Simulation summary

Crystal  Symmetry  System  Theory  Remark  Calculated E_gap [eV]  observed
AgScS2  R3m  (11-20) surface, 5.6 Å film  HSE  -  2.76  -
W2Co2BAs  No. 31  -  DFT-LDA  -  0.00  -
Bi2NbVO8  I-4m2  -  LDA+U  -  2.83  -
H4FeMnO4  No. 10  -  r2SCAN+rVV10  not the ground state  0.52  -
MoGeSi  I4mm  (110) surface, 11.5 Å film  rSCAN  -  0.00  -
Cu2InAlO4(11-20)  No. 164  6.1 Å film  PBEsol+U  -  0.80  -
ZnGeN2 (zinc germanium nitride)  No. 160  -  vdW-DF2  -  0.00  ZnGeN2 (orthorhombic, Pna21): band gap = 3.3 eV (direct)
monoclinic hafnium oxide(010)  -  7.8 Å film  HSE06@PBE  -  3.40  bulk HfO2 (P21/c): band gap = 5.9 eV
GeSe (germanium selenide)  -  2D sheet  HSE06@PBE  -  1.62  -
HfNbC2(010)  No. 59  4.6 Å film  GGA-PBE  -  0.00  -
Na2BrCl(110)  No. 123  8.7 Å film  PBE+D3(BJ)  -  4.66  -
Sn2GeC3N8  No. 6  -  PBE0@PBE  -  2.46  -
CdHg2Zn3Se6(010)  No. 8  19.0 Å film  GGA-PBE  -  0.67  -
MgZnO2  No. 115  -  rSCAN  -  2.40  Mg0.5Zn0.5O (alloy): band gap = 4.5 eV (film, metastable solid solution)
Zr2CN(11-20)  No. 166  6.5 Å film  GGA-PBE  -  0.00  -
BiSb (bismuth antimonide)  No. 160  (11-20) facet, 6.7 Å film  WC  -  0.19  -
B2 NiMn  Pm-3m  (110) surface, 10.1 Å film  GGA-PBE  -  0.00  bulk NiMn (L1_0, P4/mmm): band gap = 0 eV (a metal, no gap)
2H-tantalum disulfide  No. 194  -  PW91  -  0.00  -
Ca12SiGe3O4  No. 25  -  HSEsol  -  0.63  -
InAl3O6  R3  -  HSE  -  5.47  -
W2MoS5Te  Cm  sheet, 2 layers  GGA-PBE  -  0.98  -
SrMg2N2  No. 164  -  HSE  -  2.76  -
Sn3SSe5  No. 157  -  rev-vdW-DF2  -  0.44  Sn3SSe5 (alloy, P-3m1): optical gap = 1.41 eV (300 K, piezoreflectance)
antifluorite potassium sulfide(111)  -  8.5 Å film  HSE06@PBE  -  2.90  -